Computed values

* BCLa (100) surface (I4mm), 9.9 Å film: r²SCAN electron affinity 1.69 eV
* Cs4HfI12Zr (R-3m), neutral Cs-site vacancy (VCs) (site 1 of 2), 36-atom cell: PBE (remark: doubtful) net spin moment of the cell 0.493 μB, largest spin moment on one atom 0.077 μB
* K3Au3Sb2 (R-3m), Na substituting for K (14-fold site), 1 in 12: PBEsol lattice constant a 6.134 Å, lattice constant c 21.60 Å, mean distance from the doped site to its 14 nearest neighbours 3.574 Å, change in volume per atom -0.956 %
* orthorhombic SeSn (Pnma), ultrathin sheet, 3 layers: PBEsol ionization potential 4.44 eV [observed: SeSn (orthorhombic (GeS-type, Pnma)): ionisation energy 4.92 eV ((100) face, XPS secondary cut-off)]
* CdH2O2 (P-3m1), neutral O-site vacancy (VO), 30-atom cell, from the pure elements: r2SCAN+rVV10 formation energy 3.65 eV
* Ba2O3Zn (001) surface (C2/c), 18.7 Å film: PBEsol theoretical smallest direct gap 2.501 eV
* GaP, Ge incorporated on the P sublattice (GeP), 1 in 16: PET-OMat-S (machine-learned potential) substitution energy 1.44 eV
* Ga4InP5 (Cm), neutral P-site vacancy (VP) (site 3 of 5), 30-atom cell: PBE (remark: doubtful) net spin moment of the cell 0.103 μB, largest spin moment on one atom 0.012 μB
* GaS3Sc (P3m1), ultrathin sheet, 1 layer: PBE+D3(BJ) mean distance to the nearest neighbour 2.347 Å, height between the outermost atoms 6.056 Å, lattice constant a 3.699 Å
* BaBrSb (010) surface (Fdd2), 7.7 Å film: PET-OMat-S+D3(BJ) (machine-learned potential) surface energy 0.40 J/m2
* MoSi8W3 (Pmmm), neutral W-site vacancy (VW) (site 1 of 2), 24-atom cell: PBE mean outward shift of the defect site's first shell of neighbours -0.060 Å, largest shift of a host atom 0.076 Å
* BaCl4Sr (P4/mmm), neutral Cl self-interstitial (Cl_i), 24-atom cell: PBEsol net spin moment of the cell 1 μB, largest spin moment on one atom 0.355 μB